DFT results

crystal & space group & experiment & theory & remark & volume [Å³/atom] \\
\hline
TaWC & P3m1 & - & DFT-r2SCAN & - & 13.1 \\
Fe$_2$Ni & Cmme & - & DFT-PBEsol & - & 10.8 \\
Fe$_2$CoNi & Pmma & - & DFT-PBEsol & - & 10.7 \\
Cu2InAlO4 & P-3m1 & - & SevenNet-0 (machine-learned potential) & - & 12.2 \\
MnCdV$_2$O$_7$ & C2 & - & PET-OMat-S (machine-learned potential) & - & 14.2 \\
AuGaAl & R-3m & - & DFT-PBEsol & - & 18.4 \\
Be$_3$ZnSTeSe$_2$ & Cm & - & r2SCAN+rVV10 & - & 18.9 \\
CsK$_3$ & P4/mmm & - & DFT-PBEsol & - & 78.4 \\
rocksalt InN & - & InN (P63mc): volume = 15.39 Å³/atom (diffraction) & DFT-PBE & - & 13.0 \\
Ba$_2$ZrRuO$_6$ & C2/m & - & DFT (LDA) & doubtful & 13.5 \\
W$_2$Mo$_5$ & C2/m & - & DFT-PBE & - & 15.9 \\
Y$_2$InGa$_9$N$_{12}$ & P1 & - & DFT-r2SCAN & - & 12.7 \\